First-principles data

crystal & symmetry & case & theory & remark & result & expt. \\
\hline
C$_{3}$NbTaV & P3m1, no. 156 & - & GGA-PBEsol & - & density of states within about 0.4 eV of the Fermi level 0.411 states/eV per atom; shear modulus (Hill average) 218.3 GPa; Young's modulus (Hill average) 535.1 GPa; elastic constant C11 602.2 GPa; elastic constant C12 173.6 GPa; elastic constant C13 201.6 GPa & - \\
Sn3SiGe2N8 & Cm & - & HSE & - & density 6.827 g/cm³; mean distance to the nearest neighbour 1.953 Å; lattice constant a 10.43 Å; lattice constant b 6.085 Å; lattice constant c 6.019 Å; β of the conventional cell 125.2 ° & - \\
ZrIrGa2 & Cmcm & Mo substituting for Zr, 1 in 8 & HSE & - & density of states within about 0.4 eV of the Fermi level 0.277 states/eV per atom & - \\
ilmenite-type ZnSnO3 & R-3 & Ag substituting for Sn, 1 in 8 & GGA-PBEsol & doubtful & theoretical widest gap near the Fermi level 0.694 eV & undoped ZnSnO3 (R-3): band gap 3.7 eV (powder, optical absorption) \\
CaNbRh2 & P4/mmm & (110) surface, 6.7 Å film & GGA-PBEsol & - & density of states within about 0.2 eV of the Fermi level 0.914 states/eV per atom & - \\
(001) Ir$_{4}$Sn$_{6}$Zr surface & I-42m, no. 121 & 4.8 Å film & SOGGA & doubtful: it includes the strain energy of another functional's geometry & surface energy 1.37 J/m² & - \\
FeCoPt & P-6m2 & (11-20) surface, 4.1 Å film & AM05 & doubtful: it includes the strain energy of another functional's geometry & surface energy 2.38 J/m² & - \\
AlGeV$_{6}$ & Pm-3, no. 200 & germanium-site lead, 1 in 4 & MACE-MPA-0 (machine-learned potential) & - & substitution energy 2.30 eV & - \\
ordered ZnS$_{0.5}$Te$_{0.5}$ & R3m, no. 160 & sulfur-site phosphorus (site 1 of 2), 1 in 8 & r²SCAN & - & lattice constant a 4.042 Å; lattice constant c 40.37 Å; mean distance from the doped site to its 4 nearest neighbours 2.313 Å; change in volume per atom -0.554 % & - \\
Co6Pd2FeNi & Amm2 & - & EAM (force field) & - & transverse speed of sound in a polycrystal 2.361 km/s; elastic Debye temperature 345.8 K & - \\
ordered Ge$_{0.5}$Si$_{0.5}$O$_{2}$ & P-42$_{1}$m, no. 113 & - & MACE-MPA-0 (machine-learned potential) & - & volume 8.9 Å³ per atom & - \\
CsFeMo2O8 & P-3 & neutral vacant O site (VO) (4-fold site), periodic cell with 36 atoms & AM05 & not the ground state & largest spin moment on one atom 3.863 μB & - \\